Simulation summary

crystal; space group; system; expt.; theory; remark; bulk modulus [GPa]
trigonal SrCa3Ag4; P3m1; -; -; PET-OMat-S (machine-learned potential); -; 22
TaB2; P6/mmm; on the lattice of CrB2; TaB2 (AlB2-type hexagonal, P6/mmm): bulk modulus = 336.3 GPa (powder, equation of state from high-pressure X-ray diffraction); DFT-PBEsol; -; 672
ZrTi2N; Cmmm; -; -; DFT-PBEsol; -; 148
hexagonal Mn6GaGe; P-6m2; -; -; MACE-MPA-0 (machine-learned potential); -; 90
orthorhombic Ca2Pt2In; Immm; -; -; PET-OMat-S (machine-learned potential); -; 75
Ca2CrO3I; P4/nmm; -; -; DFT (LDA); -; 57
tetragonal Ti2Pt2InSb; I-42d; -; -; MACE-MPA-0 (machine-learned potential); -; 125
hexagonal Hf2RuAl3; P63/mmc; -; -; DFT-PBEsol; -; 153
MnRuSi2; P21; -; -; MACE-MPA-0 (machine-learned potential); -; 189
MgNi2Al; P63/mmc; -; -; DFT (r2SCAN); -; 102
tetragonal Mg4HgO5; I4/m; -; -; SevenNet-0 (machine-learned potential); -; 150
cubic EuCoZn3; Pm-3m; -; -; SevenNet-l3i5 (machine-learned potential); -; 59
orthorhombic FeGa2; Fddd; -; -; PET-OMat-S (machine-learned potential); -; 119
Li2SnBr6; P-31m; -; -; MACE-MPA-0+D3(BJ) (machine-learned potential); -; 17
orthorhombic Hg6S5Se; C222; -; -; Stillinger-Weber (force field); -; 65
CaNi2AlGa; I-4m2; -; -; MACE-MPA-0 (machine-learned potential); -; 76
tetragonal MoCo4Al5; P4/mmm; -; -; hybrid DFT (HSE06); -; 201
L12 ScIr3; Pm-3m; at 2 GPa; -; hybrid DFT (HSE06); -; 280
Fe6GaCd; P4/mmm; -; -; DFT-PBEsol; doubtful: the cell is unstable against strain in DFT; 168
cubic NbRh3B; Pm-3m; -; -; PET-MAD-S 1.6 (machine-learned potential); -; 228
monoclinic Ca4HfZr3S12; Pm; -; -; MACE-MPA-0 (machine-learned potential); -; 52
tetragonal Sc5Ag4Sn; P4/mmm; -; -; MACE-MPA-0 (machine-learned potential); -; 64
NbMoCu2Al4; C2; -; -; MACE-MPA-0 (machine-learned potential); -; 147
Mo3Pt3Co2; Pmm2; -; -; MACE-MPA-0 (machine-learned potential); -; 241